r²SCAN+rVV10 run on PdAuSi in P-62m finished: total magnetic moment per atom = 0.00 μB per atom
DFT (PBEsol) run on Fe4GaSb in P-62m, No. 189 finished: total magnetic moment per atom = 1.21 μB per atom
hybrid DFT (HSE06) run on Ge2SiO6 in Ibam, No. 72 finished: calculated band gap E_g = 5.94 eV
DFT (r2SCAN) run on Mg29Zn8Sc2O40 in Pmm2, No. 25, neutral oxygen vacancy (V_{O}) finished: change in total cell magnetization due to one vacancy = 0.00 μ_B
DFT (r2SCAN) run on CoZnGa in P4/nmm, No. 129 finished: total magnetic moment per atom = 0.00 μB per atom
r²SCAN+U run on TiSi5O12 in P2, No. 3 finished: V/N = 13.5 A^3/atom
DFT (r2SCAN) run on LaAlSi2(01-11) slab in P-3m1, No. 164 finished: WF = 3.64 eV
r²SCANh run on Ti8TaSi15O47N in P1, No. 1 finished: calculated band gap E_g = 4.29 eV
DFT (r2SCAN) run on Ca3Mg8Rh4(111) slab in Fm-3m, No. 225 finished: surface energy σ = 0.90 J/m²
hybrid DFT (HSE06) run on La3NiAlO7 in P63 finished: calculated band gap E_g = 4.55 eV
DFT (r2SCAN) run on Sc5RuS4 in I4/m finished: V/N = 18.5 A^3/atom
DFT (r2SCAN) run on NaTi2O2N in P-3m1, No. 164 finished: bulk modulus B = 172 GPa
DFT (r2SCAN) run on TiN in P63/mmc, No. 194 finished: V/N = 9.6 A^3/atom [expt.: TiN (Fm-3m): volume 9.49 Å³/atom (diffraction)]
hybrid DFT (HSE06) run on Pb3Hf2O10 in P21/c, No. 14 finished: calculated min. direct gap = 1.11 eV, calculated band gap including spin-orbit coupling = 1.13 eV
r²SCAN+rVV10 run on Cs2Ta2Te3S3 in C2, No. 5 finished: theoretical density = 5.65 g/cc, energy above the lowest-energy combination of other phases = 94 meV per atom, energy of cohesion = 4.52 eV/atom, N(E_F) = 0.24 per eV per atom
DFT (r2SCAN) run on Ga2SiO5 in Pnnm, No. 58 finished: energy separation to the next conduction band at the CBM = 2.58 eV, minimum VB1–VB2 splitting over states near the VBM = 0.00 eV, hole effective mass in the lightest direction = 3.45 mₑ, effective hole mass m_h* along the direction of largest mass = 15.69 mₑ, magnitude of the exchange splitting of the valence band edge = 0.00 eV, energy separation to the next band at the valence band maximum = 0.06 eV
r²SCAN+U run on NiWO4 in P2/c, No. 13, face: (1 0 0) finished: overpotential for water oxidation to O₂ = 0.96 V, ΔG_O* − ΔG_OH* = 2.19 eV, OH adsorption free energy = 1.40 eV
DFT (r2SCAN) run on MnV2Se3 in P63/mmc finished: heat of formation = -1.01 eV/atom
r²SCAN+rVV10 run on LiAl4Sb4Br in Pmn21 finished: bulk modulus B = 43 GPa
DFT (r2SCAN) run on NbRuBe in Pmma, No. 51 finished: bulk modulus B = 232 GPa
DFT (r2SCAN) run on Ta8MoN15(001) slab in C2/m, No. 12 finished: surface energy σ = 1.66 J/m²
DFT (r2SCAN) run on Y3Ni2CuSi5S in Pmmn, No. 59 finished: heat of formation = -0.96 eV/atom
DFT (r2SCAN) run on NaSi13C12H9 in P1, No. 1 finished: energy above the lowest-energy combination of other phases = 48 meV per atom
a learned potential, on a structure that the potential relaxed and DFT didn't run on ScTa40Sb8Se8 in C2 finished: MLIP-relaxed volume (no DFT relaxation) = 20.18 A^3/atom, formation energy from a machine-learning potential on its own relaxed structure without DFT relaxation = -0.299 eV/atom, MLIP energy above competing phases (MLIP-relaxed structure, no DFT relaxation) = 91 meV per atom